Computed values

According to DFT-PBEsol, Mg4La2AlInO2 (I4/mmm, tetragonal) has a volume of 20.2 Å3/atom. According to MACE-MPA-0 (machine-learned potential), Cs2CaCd2S4 (C2/m, monoclinic) ([100] axis strained uniaxially by -2.4%) has a volume of 29.9 Å3/atom. According to DFT (r2SCAN), Cu2ZnCl4 (P-42m, tetragonal) has a volume of 21.5 Å3/atom. At the DFT (r2SCAN) level, CsCl-type NiMn ([110] axis strained uniaxially by +0.8%) shows a volume of 12.5 Å3/atom. Experimentally, unstrained NiMn (Pm-3m) has a volume of 13.23 Å³/atom (diffraction). At the DFT-PBEsol level, W5MoN6 (P3m1, trigonal) shows a volume of 11.5 Å3/atom. At the DFT (LDA) level, MgAlIn2 (I-4m2, tetragonal) shows a volume of 20.9 Å3/atom. At the DFT-PBEsol level, CsZnAs (P63/mmc) shows a volume of 29.7 Å3/atom. At the MS2 level, TiSi2-type titanium digermanide shows a volume of 15.5 Å3/atom. In experiments on TiGe2 (Fddd), the volume is 15.97 Å³/atom (diffraction). According to DFT (r2SCAN), LiKPdH2 (I4mm) has a volume of 16.3 Å3/atom. According to DFT (LDA), AuSb (Fm-3m, cubic) has a volume of 22.2 Å3/atom. At the DFT-PBEsol level, Al3Rh3NiPd2Zn3 (Imm2, orthorhombic) shows a volume of 13.1 Å3/atom. At the MACE-MPA-0 (machine-learned potential) level, MgCd2Zn3S6 (P3m1, trigonal) shows a volume of 22.6 Å3/atom. At the DFT (LDA) level, AgCuGa2Se2Te2 (C2) shows a volume of 25.1 Å3/atom. At the DFT (LDA) level, ScIr2Ga (Fm-3m, cubic) ((110)-plane biaxial strain: +2%) shows a volume of 14.9 Å3/atom. According to PET-OMat-S (machine-learned potential), SnPbGe2Si8 (P1) (-1.2% biaxial strain in the (010) plane) has a volume of 23.0 Å3/atom. At the DFT (r2SCAN) level, Ca4Au4As3P (Fmm2, orthorhombic) shows a volume of 22.3 Å3/atom. At the hybrid DFT (HSE06) level, NaFeS3 (R-3, rhombohedral) ((0001)-plane biaxial strain: -2%) shows a volume of 18.6 Å3/atom. At the DFT-PBEsol level, CaPd2AsP3 (Imm2, orthorhombic) ((001)-plane biaxial strain: -1.2%) shows a volume of 19.1 Å3/atom. According to DFT (r2SCAN), In2Al3N5 (R-3m, rhombohedral) (7.5 GPa) has a volume of 9.7 Å3/atom. According to AM05, BaSrNi2Si2 (Imma) has a volume of 24.2 Å3/atom. At the HSE12 level, FePd2Pt (P4/mmm) shows a volume of 14.5 Å3/atom. According to r2SCAN-L, CdSn2Se2Te (P3m1, trigonal) ((0001)-plane biaxial strain: -3%) has a volume of 27.5 Å3/atom. According to GFN1-xTB (tight binding), InAl2P3 (Imm2, orthorhombic) has a volume of 23.0 Å3/atom. According to hybrid DFT (HSE06), CsRbCa2Bi2 (P4mm) has a volume of 44.7 Å3/atom. At the hybrid DFT (HSE06) level, BaInGa3 (I-4m2) (+1% biaxial strain in the (001) plane) shows a volume of 24.8 Å3/atom. According to DFT (LDA), tetradymite Bi2Te2S ([11-20] axis strained uniaxially by -1%) has a volume of 30.1 Å3/atom. When unstrained Bi2Te2S (R-3m) is measured, the volume is 32.29 Å³/atom (diffraction). According to MACE-MPA-0 (machine-learned potential), TiVN (P4/nmm, tetragonal) has a volume of 11.0 Å3/atom. At the hybrid DFT (HSE06) level, Pb3ZnSeTe3 (Amm2) shows a volume of 33.0 Å3/atom. At the MACE-MPA-0 (machine-learned potential) level, Au2SnSb (R-3m, rhombohedral) shows a volume of 24.0 Å3/atom. At the DFT-PBEsol level, AgCr4NiS8 (F-43m, cubic) (remark: doubtful) shows a volume of 16.5 Å3/atom. According to WC, HfZnAl2 (Cmmm, orthorhombic) has a volume of 16.2 Å3/atom. According to HSE12s, Ca2IrH5 (I4mm, tetragonal) has a volume of 11.8 Å3/atom.